NaI (space group Fm-3m) was studied in DFT-PBEsol, where its V/N equals 32.8 Å³ per atom. Experiment gives NaI (Fm-3m) a volume of 33.90 Å³/atom (diffraction).